Computed values

With mBJ, we obtain for InGaAl2N4 in P3m1 a theoretical bandgap energy of 2.11 eV.
With SCAN, we obtain for W2Pt2AlCu in P2_1/m, monoclinic (under biaxial strain of -3% in the (001) plane) a theoretical bandgap energy of 0.00 eV.
With optB88-vdW+SOC, we obtain for CoPt6In in P4/mmm (+1% biaxial strain in the (001) plane) (remark: not the ground state) a theoretical bandgap energy of 0.00 eV.
In experiments on unstrained SrNb2O6 (P21/c), the band gap is 4.18 eV (powder, UV-vis diffuse reflectance absorption edge). With r²SCAN, we obtain for strontium metaniobate in P-31m, trigonal ((0001)-plane biaxial strain: -2.4%, cell clamped out of plane) a theoretical bandgap energy of 4.28 eV.
Calculations on SrMg2Sb2O8 in R-3, rhombohedral (under biaxial strain of +1.5% in the (0001) plane) with r²SCAN yield a theoretical bandgap energy of 2.40 eV.
Calculations on Pt4Cu3 in I4/mmm, tetragonal (fixed Au4Cu3 cell) with PBEsol yield a theoretical bandgap energy of 0.00 eV.
Calculations on Ni2Al3 in I4/mmm, tetragonal (uniaxial strain ∥ [100]: -1.2%) with r²SCAN yield a theoretical bandgap energy of 0.00 eV.
With HSE06+D3(BJ), we obtain for NbMo2S3Se3 in Cm a theoretical bandgap energy of 0.00 eV.
Calculations on C7H6Bi2 in P2_1, monoclinic with DSH yield a theoretical bandgap energy of 2.39 eV.
Calculations on Hf2Zr2Al3 in P6/mmm, hexagonal ((0001)-plane biaxial strain: +2%, cell clamped out of plane) with LDA yield a theoretical bandgap energy of 0.00 eV.
With HSE06+D3, we obtain for HfZr2S5Te in P1, triclinic (under biaxial strain of -2% in the (001) plane) a theoretical bandgap energy of 1.07 eV.
Calculations on Ta3SnSi in Cmmm, orthorhombic with HSE06 yield a theoretical bandgap energy of 0.00 eV.
With HSE06, we obtain for HfNi2Si2 in I4/mmm (+1.5% uniaxial strain along [100], other dimensions held) a theoretical bandgap energy of 0.00 eV.
Calculations on Mn2FeInN in P4/mmm, tetragonal with PBEsol+DMFT yield a theoretical bandgap energy of 0.00 eV.
With vdW-DF2, we obtain for AgCuAu3Sn3 in P3m1 a theoretical bandgap energy of 0.00 eV.
With HSE06, we obtain for SrPbZn2O2S2 in P3m1 a theoretical bandgap energy of 3.28 eV.
Experiment gives Zr2Si (I4/mcm) a band gap of 0 eV (tetragonal, metallic, no gap). Calculations on Zr2Si in I4/mcm with HSE12s yield a theoretical bandgap energy of 0.00 eV.
With PBEsol, we obtain for Lu3Ga2Al2N7 in R3m, rhombohedral a theoretical bandgap energy of 0.36 eV.
Calculations on TiSnTaS6 in P3m1, trigonal with r2SCAN+D3(BJ) yield a theoretical bandgap energy of 0.00 eV.
In the lab, unstrained NbC (Fm-3m) shows a band gap of 0 eV (a metal, no gap). Calculations on B1 niobium monocarbide (under biaxial strain of +1.6% in the (110) plane) with PBEsol yield a theoretical bandgap energy of 0.00 eV.
Calculations on La6GaPb2 in Amm2, orthorhombic with r²SCAN yield a theoretical bandgap energy of 0.00 eV.
Calculations on TaVZr2Se8 in P-1, triclinic with HSE06 (remark: doubtful) yield a theoretical bandgap energy of 0.30 eV.
Experimentally, HgO (Pnma) has a band gap of 1.9 eV (powder). With PBE0, we obtain for montroydite (mercury(II) oxide) in Pnma, orthorhombic a theoretical bandgap energy of 2.83 eV.
With HSE06, we obtain for K2LiScBr6 in I4/m a theoretical bandgap energy of 4.57 eV.
With HSEsol, we obtain for Ir5Ni in Cmmm, orthorhombic (fixed Co5Ni cell) a theoretical bandgap energy of 0.00 eV.
With HISS, we obtain for Cs2NiH5 in P4/mmm (remark: doubtful) a theoretical bandgap energy of 0.42 eV.
With HSE06, we obtain for WCo4Rh4 in Cm, monoclinic (under biaxial strain of +1% in the (100) plane) a theoretical bandgap energy of 0.00 eV.
Calculations on Sb2AsS2 in C2/m, monoclinic (under biaxial strain of +0.75% in the (001) plane) with HSE06+D3 yield a theoretical bandgap energy of 0.58 eV.
Calculations on ScTa2Ga4 in I4/mmm, tetragonal ((001)-plane biaxial strain: +1.5%, cell clamped out of plane) with HSE06 yield a theoretical bandgap energy of 0.00 eV.
With LDA, we obtain for Pt3Cu7 in Cm a theoretical bandgap energy of 0.00 eV.
Calculations on Ge3H12AlN in R3m, rhombohedral with evGW@r2SCAN yield a theoretical bandgap energy of 7.85 eV.
Calculations on PbNiBiF in P4/nmm, tetragonal with WC yield a theoretical bandgap energy of 0.00 eV.